First-principles data

crystal & symmetry & case & method & remark & result & measured \\
\hline
AlB2-type TaB$_2$ & #191 & uniaxially strained by +1.2% along [11$\bar{2}$0] & PBEsol & - & V/N 9.1 A^3/atom & unstrained TaB2 (P6/mmm): volume 8.90 Å³/atom (diffraction) \\
FeRu$_2$Nb & #123 & - & PBEsol+DMFT & - & largest long-lived d-shell local moment in the paramagnetic state 2.723 Bohr magnetons; largest equal-time local magnetic moment of any d shell 2.913 Bohr magnetons & - \\
trirutile-type Ta$_2$MgO$_6$ & - & - & r2SCAN & - & CBM effective mass 1.55 m_0 & - \\
ReCu$_4$Te$_3$Se & #8 & at the lattice parameters of Cu$_4$MnTe$_3$Se & SOGGA11 & - & DOS near E$_F$ (about ±0.2 eV) 0.943 states/eV per atom; highest spin magnetic moment among all atomic sites 0.000 Bohr magnetons & - \\
PbTlIBr$_2$ & #36 & at the lattice parameters of CsPbIBr$_2$ & HSE06 & - & calculated E$_g$ (direct) 3.502 eV & - \\
InCu$_2$Pd$_4$Y & #166 & - & PET-OMAD-S (machine-learned potential) & - & V/N 15.8 A^3/atom & - \\
NiPd$_4$Fe$_4$ & #139 & - & EAM (force field) & - & C$_{44}$ 81.69 GPa; Hill-averaged Poisson ratio 0.365; longitudinal sound velocity v$_l$ (polycrystalline) 4.867 km/s; shear sound speed (polycrystalline) 2.244 km/s; Debye temperature Θ$_D$ from the average sound velocity 319.3 K & - \\
Ca2Ge4Se3S3 & P2/m & - & SevenNet-l3i5 (machine-learned potential) & - & bulk modulus K 44 GPa & - \\
TiV2Cr & Fm-3m & - & HISS & - & lowest zone-center optical phonon frequency (negative if imaginary) 121.5 cm^-1 & - \\
Fe$_4$Sb$_5$O$_{13}$ & #2 & - & vdW-DF2 & not the ground state & net spin moment 0.86 Bohr magnetons per atom & - \\
Sc5Fe4Cu & P4/mmm & - & PBEsol & - & net spin moment 0.18 Bohr magnetons per atom & - \\
Zn$_4$CuAg & #12 & - & mBEEF & - & DOS near E$_F$ (about ±0.2 eV) 0.199 states/eV per atom & - \\
RhLiSe$_2$ & #164 & pressure: 4 GPa & PBEsol+DMFT & - & largest long-lived d-shell local moment in the paramagnetic state 0.036 Bohr magnetons; largest equal-time local magnetic moment of any d shell 1.164 Bohr magnetons & - \\
Zr$_4$CaSr$_3$O$_{12}$ & #111 & - & HSE06 & - & calculated band gap 5.30 eV & - \\
Ba3Ga2O6 & R-3c & - & SevenNet-0+D3(BJ) (machine-learned potential) & - & V/N 18.3 A^3/atom & - \\
HfCe$_2$O$_6$ & #164 & uniaxially strained by -2% along [0001] & LDA & - & calculated band gap 1.74 eV & - \\